Calculated properties

Formula, Space group, System, measured, Method, Remark, Result
Bi1 Sb3 Tl4, #139, fixed In4BiSb3 cell, -, r2SCAN+D3(BJ), without LO-TO splitting, maximum zone-center phonon frequency (no LO-TO splitting) 86 1/cm
Ru1 Ti4, #166, -, -, rev-vdW-DF2, -, density of states within about 0.4 eV of the Fermi energy 1.095 states/eV per atom
MgLa2ZrO6, C2/m, -, -, MS1, -, formation energy per atom -3.5 eV/atom
Re5Ga, Cmmm, +3% biaxial strain in the (100) plane, -, r²SCAN, -, distance from rhenium to the furthest atom in its first coordination sphere 2.863 Å; lattice strain Δd/d0 of the (100) planes -3.399 %
Ta10MoW, C2/m, -1.5% biaxial strain in the (001) plane, -, PET-MAD-S 1.6 (machine-learned potential), -, frequency of the lowest Γ-point optical mode (negative values denote imaginary frequencies) 71.31 1/cm
Al2 Pt1 Rh1, #47, -, -, r²SCAN, -, V/N 14 Å^3/atom
Ir3 Zn1, #139, -, -, PET-OMat-S (machine-learned potential), -, polycrystalline shear modulus in the Voigt-Reuss-Hill approximation 121.1 GPa; modulus of elasticity (Hill average) 315.3 GPa; C11 375.5 GPa; C12 212.3 GPa; C13 202.8 GPa; C33 400.3 GPa
As2 Ga3 In3 Sb4, #25, -, -, PET-OMAD-S (machine-learned potential), -, V/N 29 Å^3/atom
ordered Zr1.5Ti0.5InC, #156, -, -, HSE, -, formation energy per atom -0.8 eV/atom
NiAs-type BaO, P63/mmc, -, "BaO (NaCl type, Fm-3m): smallest direct gap 3.98 eV (single crystal, 2 K, direct gap at X point)", DD-PBE0, -, theoretical smallest valence-to-conduction band gap at the same k-point 4.498 eV
wurtzite MgSe, P63mc, +2.4% biaxial strain in the (10-10) plane, "unstrained MgSe (cubic): density 4.2 g/cm³; unstrained MgSe (hexagonal, P63mc): a = 4.145, c = 6.723 Å", r²SCAN, -, cell length c 6.969 Å; mass density 3.198 g/cm³; average nearest-neighbor distance ⟨dNN⟩ 2.578 Å; smallest first-neighbour distance of selenium 2.578 Å; distance from selenium to the furthest atom in its first coordination sphere 2.608 Å; lattice strain Δd/d0 of the (10-10) planes -2.359 %
Bi1 F8 Na5, #12, -, -, HSE12s+SOC, -, theoretical bandgap 5.7 eV
As1 Be1 Na1, #187, -, As1 Be1 Na1 (P63/mmc): volume 18.85 Å³/atom (diffraction), GGA-PBEsol, -, V/N 19 Å^3/atom
ordered Sc0.25In0.25Al0.5N, #160, "biaxial ε∥ = +1.5%, (0001) plane", -, LDA, -, V/N 10 Å^3/atom
Br1 Cl5 K1 V1, #44, -, -, r2SCANh, -, theoretical bandgap 1.2 eV
CsNCO, R3m, -, -, SevenNet-0 (machine-learned potential), -, polycrystalline shear modulus in the Voigt-Reuss-Hill approximation 3.21 GPa; modulus of elasticity (Hill average) 9.01 GPa; C11 19.18 GPa; C12 10.97 GPa; C13 13.75 GPa; C33 28.91 GPa
Cl1 I1 S1, #1, -, -, SevenNet-l3i5+D3(BJ) (machine-learned potential), without LO-TO splitting, maximum zone-center phonon frequency (no LO-TO splitting) 434 1/cm
Au1 Ca1 Ru1 Si2, #119, -, -, HSE, -, theoretical bandgap 0.0 eV
Al1 Pd2 Y1, #194, under 12 GPa, -, GGA-PBEsol, -, frequency of the lowest Γ-point optical mode (negative values denote imaginary frequencies) 86.89 1/cm
Co4 Nb3 Zn1, #166, -, -, GGA-PBEsol, -, frequency of the lowest Γ-point optical mode (negative values denote imaginary frequencies) 72.06 1/cm
CdI2-type SiS2, P-3m1, -0.5% uniaxial strain along [11-20], -, optB88-vdW, -, theoretical smallest valence-to-conduction band gap at the same k-point 1.963 eV
ordered LuBr0.5Cl0.5I2, #6, -, -, HSE06+D3(BJ), doubtful, hole effective mass (harmonic mean over directions) 0.697 m0
O11 Sb1 Sc1 Ti4, #8, -, -, optPBE-vdW, -, V/N 12 Å^3/atom
Cu2 Ga1 S4 Y1, #82, -, -, HSE, -, V/N 21 Å^3/atom
BaZn2GaSn, I4mm, -, -, SevenNet-0 (machine-learned potential), doubtful: it relaxed to a cell whose proportions differ from the given one's by over 8%, formation energy per atom -0.4 eV/atom
La2 O8 Ta1 V1, #119, -, -, GGA-PBEsol, -, formation energy per atom -3.2 eV/atom
Hg1 I1 Li1 Se1, #160, -, -, evGW0@r2SCAN, -, theoretical bandgap 1.0 eV
Ca1 Ge1 N1, #129, uniaxial [001] strain of +1%, -, GGA-PBEsol, -, frequency of the lowest Γ-point optical mode (negative values denote imaginary frequencies) 121.9 1/cm
CuAu-ordered CuInS2, P-4m2, "+3% biaxial strain in the (110) plane, other dimensions held", -, BEEF-vdW, -, frequency of the lowest Γ-point optical mode (negative values denote imaginary frequencies) 68.37 1/cm
S7 Sn3 Te1 Zr1, #156, -, -, r2SCAN+D3(BJ), -, frequency of the lowest Γ-point optical mode (negative values denote imaginary frequencies) 17.53 1/cm
rhombohedral boron nitride, -, under 3 GPa, "BN (3-layer polytype, R3m) at ambient pressure: optical gap 5.95 eV (8 K, micro-photoluminescence)", HSE, -, theoretical bandgap 5.2 eV
ordered Hf0.5Zr0.5O2, #31, uniaxial [100] strain of +1.5%, -, r²SCAN, without LO-TO splitting, maximum zone-center phonon frequency (no LO-TO splitting) 695 1/cm